Calculated properties

[DFT (r2SCAN)] triclinic PrFeGe2 in P-1, no. 2 (remark: 4f moments left out): maximum local moment m_max = 2.27 μB, μ_0M_s = 0.00 T, Fermi-level spin polarization magnitude = 0.00 %, FM stabilisation energy against the most favourable competing order = -62 meV per magnetic atom
[DFT (r2SCAN)] monoclinic Y11ThTa3TcO28 in P2, no. 3: maximum local moment m_max = 1.74 μB, FM stabilisation energy against the most favourable competing order = -2 meV per magnetic atom
[DFT (r2SCAN)] orthorhombic CoB (cobalt monoboride) in Cmcm, no. 63 (remark: the magnetic order is undecided): maximum local moment m_max = 0.24 μB, μ_0M_s = 0.00 T, Fermi-level spin polarization magnitude = 0.00 %, FM stabilisation energy against the most favourable competing order = -0.3 meV per magnetic atom
[DFT (PBEsol)] monoclinic Sc3Ti3C5 in Cm, no. 8 (remark: the magnetic order is undecided): maximum local moment m_max = 0.05 μB, μ_0M_s = 0.07 T, Fermi-level spin polarization magnitude = 65 %
[DFT (r2SCAN)] LaScGe in I4/mmm: maximum local moment m_max = 0.26 μB, μ_0M_s = 0.15 T, Fermi-level spin polarization magnitude = 61 %, FM stabilisation energy against the most favourable competing order = 8 meV per magnetic atom
[r2SCAN+U+rVV10] FeO in P-1: maximum local moment m_max = 3.43 μB, μ_0M_s = 0.00 T, FM stabilisation energy against the most favourable competing order = -47 meV per magnetic atom; vs measured: FeO (Fm-3m): ordered moment = 4.03 μB (for Fe, for the composition Fe₀.₉₉O, at 8 K, by neutron diffraction, on a powder)
[DFT (r2SCAN)] triclinic Cu3Ta2O8 in P-1, no. 2: maximum local moment m_max = 0.68 μB, μ_0M_s = 0.00 T, FM stabilisation energy against the most favourable competing order = -9 meV per magnetic atom
[DFT (r2SCAN)] orthorhombic CsTi2As2O in Amm2, no. 38 (remark: the magnetic order is undecided): maximum local moment m_max = 0.18 μB, μ_0M_s = 0.04 T, Fermi-level spin polarization magnitude = 39 %, FM stabilisation energy against the most favourable competing order = 0.0 meV per magnetic atom
[DFT (r2SCAN)] rhombohedral NpB2C in R-3m, no. 166: maximum local moment m_max = 3.07 μB, μ_0M_s = 0.00 T, Fermi-level spin polarization magnitude = 0.00 %, FM stabilisation energy against the most favourable competing order = -44 meV per magnetic atom; vs measured: ordered moment = 0.3 μB (for Np, 4 K, 237Np Mössbauer spectroscopy)
[r2SCAN+U] trigonal Ca4Fe14O25 in P321, no. 150: maximum local moment m_max = 3.97 μB, μ_0M_s = 0.47 T, FM stabilisation energy against the most favourable competing order = -162 meV per magnetic atom
[r2SCAN+U+rVV10] Cu(NO3)2 in Pmc21: maximum local moment m_max = 0.70 μB, μ_0M_s = 0.00 T, FM stabilisation energy against the most favourable competing order = -16 meV per magnetic atom
[DFT (r2SCAN)] orthorhombic Zr12Sn2WTcO32 in Fmm2, no. 42: maximum local moment m_max = 2.25 μB, μ_0M_s = 0.00 T